Q: What does DFT-PBEsol give for a neutral Rh-on-Ga antisite in YRh4Ga2Al (space group R-3m) (32-atom cell, from the pure elements)?
A: The E_form is 1.81 eV.

Q: What does HSE06@PBE give for a (001) surface slab of KHgSe (around 7 Å in thickness, indices relative to the ordered structure's axes, outermost K exchanged for Cs)?
A: The computed E_gap is 1.59 eV.

Task: estimate the r2SCAN+D3(BJ)-ATM result for HfTi4Te10 (space group P-3m1).
Answer: near-Fermi-level density of states (DOS, window half-width ≈ 0.4 eV) 0.445 states/eV per atom

Task: estimate the DFT-PBEsol result for a neutral molybdenum vacancy in V2MoMn (space group P4/mmm) (supercell size: 32 atoms).
Answer: near-Fermi-level density of states (DOS, window half-width ≈ 0.4 eV) 0.745 states/eV per atom

Task: estimate the hybrid DFT (HSE06) result for Cs substituting for K in KBS2 (space group R-3c) (1 in 6).
Answer: computed width of the largest electronic gap close to E_F 3.831 eV and computed occupied-unoccupied gap 3.831 eV

Q: What does DFT (LDA) give for a (10-10) surface slab of Zr3C2N (film thickness ~8 Å, {211}-oriented with respect to the parent cubic axes)?
A: The near-Fermi-level density of states (DOS, window half-width ≈ 0.2 eV) is 0.613 states/eV per atom.

As measured, Ta2AgF12 (P-1) has a volume of 14.84 Å³/atom (diffraction).
Q: What does r2SCAN+D3(BJ) give for Ta2AgF12 (space group P-1)?
A: The atomic volume is 14.3 Å^3/atom.

Task: estimate the SevenNet-0 (machine-learned potential) result for SrLa3Pd4As4 (space group C2/m).
Answer: formation energy -1.20 eV/atom

Task: estimate the vdW-DF2 result for a neutral nitrogen interstitial in In6GaAlN8 (space group Pm) (supercell size: 32 atoms).
Answer: net spin magnetisation per cell 1.03 μB and largest single-site spin moment (m_max) 0.379 μB

Q: What does DFT-PBEsol give for Ti3Nb3Ta2C6 (space group Pm)?
A: The formation energy is -0.72 eV/atom.

Task: estimate the DFT (r2SCAN) result for a neutral silicon vacancy in LiTiIrSi (space group F-43m) (supercell size: 64 atoms).
Answer: computed width of the largest electronic gap close to E_F 0.380 eV and computed occupied-unoccupied gap 0.000 eV

Q: What does rSCAN give for a substitutional silver impurity at the copper site (next to 8 Cu) in Pd3Cu4 (space group R-3) (sublattice concentration 1/16) (remark: doubtful: it includes the strain energy of another functional's geometry)?
A: The energy of substitution is 0.07 eV.

Q: What does DFT-PBEsol give for Ga5BAs6 (space group Pm)?
A: The atomic volume is 21.0 Å^3/atom.

Task: estimate the DFT-PBEsol result for a substitutional selenium impurity at the bromine site (1-fold site) in NbOBr3 (space group P-421m) (sublattice concentration 1/24).
Answer: net spin magnetisation per cell 1 μB and largest single-site spin moment (m_max) 0.914 μB

Q: What does revM11 give for Ba2SiS4 (space group P21/m)?
A: The computed E_gap is 8.91 eV.

Q: What does PET-MAD-S 1.6 (machine-learned potential) give for the Hf2ZnC(11-20) surface (space group R-3m) (6.5 Å thin film)?
A: The surface energy σ is 2.41 J/m2.